Simulation summary

Task: estimate the rSCAN result for TaSi$_{2}$C$_{3}$ (space group P3m1) (-1.6% isotropic strain within the (0001) plane).
Answer: computed band gap 0.00 eV

Q: What does PBE give for Pb$_{4}$SSe$_{3}$ (space group P4/mmm)?
A: The computed band gap is 0.34 eV.

Task: estimate the HSE06@PBE result for H$_{2}$SO$_{3}$ (space group P1) (lattice parameters set to H$_{2}$SeO$_{3}$ values).
Answer: computed band gap 6.90 eV

Task: estimate the r2SCAN result for LuGa2AlS6 (space group R3) (+1.5% biaxial strain in the (0001) plane).
Answer: computed band gap 1.64 eV

Task: estimate the GW (G₀W₀@PBE) result for AlInO$_{3}$ (space group P6$_{3}$/mmc) (6 GPa).
Answer: computed band gap 4.08 eV

Task: estimate the LDA result for trigonal Te (space group P3$_{1}$21) (uniaxially strained by -1.5% along [1$\bar{1}$00]).
Answer: computed band gap 0.00 eV
In the lab, unstrained Te (P3121) shows a band gap of 0.34 eV (direct).

Task: estimate the PBEsol0 result for CdPbSeTe (space group R3m) (+1.6% uniaxial deformation along [0001], cell otherwise fixed).
Answer: computed band gap 1.10 eV

Task: estimate the optB88-vdW result for NbTaHfN$_{3}$ (space group Imm2) (8 GPa).
Answer: computed band gap 0.00 eV

Task: estimate the HSE06@PBE result for ZnMgCd$_{3}$SeTe$_{4}$ (space group C222).
Answer: computed band gap 1.66 eV

Q: What does PBE give for K2NaMoF6 (space group Fm-3m)?
A: The computed band gap is 2.11 eV.

Task: estimate the r2SCAN0+D4 result for In$_{2}$AsP (space group P$\bar{4}$m2).
Answer: computed band gap 1.47 eV

Q: What does PBE0@PBE give for HgSeWO6 (space group P-421m)?
A: The computed band gap is 4.50 eV.

Q: What does vdW-DF-cx give for LuYO$_{3}$ (space group I4/mcm) (lattice parameters set to LaLuO$_{3}$ values)?
A: The computed band gap is 2.00 eV.

Q: What does HSEsol give for ScLaO$_{3}$ (space group R$\bar{3}$c) (6 GPa)?
A: The computed band gap is 5.80 eV.
In experiments on ScLaO3 (Pnma) at ambient pressure, the band gap is 6.0 eV (onset of optical conductivity).

Q: What does PBE+D3 give for In$_{2}$Cu$_{2}$S$_{3}$Se (space group C2) (-0.5% isotropic strain within the (001) plane) (remark: doubtful: the gap is so narrow that the bands may be crossed or inverted)?
A: The computed band gap is 0.04 eV.
In the lab, CuInS1.5Se0.5 (alloy, I-42d) shows a band gap of 1.3 eV (film, spray pyrolysis).

Q: What does LDA give for AlNbN2Br2 (space group Pm)?
A: The computed band gap is 0.91 eV.

Q: What does PBEsol give for ZrHfO$_{4}$ (space group Pmmn) (uniaxially strained by +1% along [010])?
A: The computed band gap is 4.04 eV.

Q: What does LAK give for HgNaBr$_{2}$ (space group R$\bar{3}$m)?
A: The computed band gap is 0.00 eV.

Q: What does LDA (VWN) give for HfZr$_{4}$C$_{2}$N$_{3}$ (space group I4/mmm)?
A: The computed band gap is 0.00 eV.

Task: estimate the r2SCAN result for FeMnCaP$_{2}$ (space group I$\bar{4}$m2) (-2% isotropic strain within the (001) plane).
Answer: computed band gap 0.00 eV

Task: estimate the PBE result for HfSi$_{2}$O$_{6}$ (space group C222) (12 GPa) (remark: doubtful).
Answer: computed band gap 4.26 eV